{"compound": "BaCaSn", "space_group": "Pnma", "method": "r²SCAN", "formation enthalpy [eV/atom]": -0.83}
{"compound": "MnCo2Al4", "space_group": "I4/mmm", "method": "r²SCAN", "shear modulus of elasticity [GPa]": 89, "modulus of elasticity in tension [GPa]": 217}
{"compound": "Ca3Pd7B2", "space_group": "R-3m", "method": "PBEsol+DMFT at 600 K with a fixed double counting", "magnetic-ion share of the DMFT DOS at the gap edge where that share is smaller (0 if gapless or if a wide band sets the gap) [%]": 0.00}
{"compound": "KSbS2", "space_group": "C2/c", "method": "r²SCAN", "shear modulus of elasticity [GPa]": 9, "modulus of elasticity in tension [GPa]": 24}
{"compound": "cubic K2SnCl6", "method": "r2SCAN+rVV10", "average volume per atom [A^3/atom]": 26.8, "measured": "volume 27.45 Å³/atom (diffraction)"}
{"compound": "Te17Se12", "space_group": "P1", "method": "r2SCAN+rVV10", "bulk modulus K [GPa]": 12}
{"compound": "CsCrF4", "space_group": "P-62m", "method": "r2SCAN+U", "average volume per atom [A^3/atom]": 17.3, "measured": "volume 17.28 Å³/atom (293 K, diffraction)"}
{"compound": "NaAu3O4(110) slab", "space_group": "Pm-3n", "method": "r²SCAN", "surface energy per unit area [J m⁻²]": 0.54}
{"compound": "TiBe", "space_group": "Pm-3m", "method": "GGA-PBEsol", "calculated bandgap energy [eV]": 0.00}
{"compound": "Co2(TeO3)F2", "space_group": "Pnma", "method": "r2SCAN+U", "shear modulus of elasticity [GPa]": 44, "modulus of elasticity in tension [GPa]": 111}
{"compound": "Ti5Ge3", "space_group": "P63/mcm", "method": "r²SCAN", "volumetric mass density [g/cc]": 5.92, "energy relative to the most stable decomposition products [meV atom⁻¹]": -44, "cohesive energy [eV/atom]": 5.13, "density of states at the Fermi level [per eV per atom]": 0.55}
{"compound": "ScNi4Si(041) slab", "space_group": "Cmmm", "system": "nonmagnetic calculation", "method": "r²SCAN", "surface energy per unit area [J m⁻²]": 2.14}
{"compound": "Fe4CoGa", "space_group": "P4/mmm", "method": "the RPA on formation and cohesion (on r2SCAN's orbitals)", "remark": "from ferromagnetic hcp Co", "RPA formation energy [eV/atom]": -0.093}
{"compound": "Hf2ZrSi2", "space_group": "P4/mbm", "method": "r²SCAN", "volumetric mass density [g/cc]": 9.21, "energy relative to the most stable decomposition products [meV atom⁻¹]": 23, "cohesive energy [eV/atom]": 6.40, "density of states at the Fermi level [per eV per atom]": 0.68}
{"compound": "Cs3Mg2H7", "space_group": "I4/mmm", "method": "r²SCAN", "weight fraction released as H2 in the first step [%]": 0.13}
{"compound": "ZnV3O7", "space_group": "Pnma", "method": "r2SCANh", "remark": "the magnetic order is undecided", "net magnetic moment μ [μB/atom]": 0.27}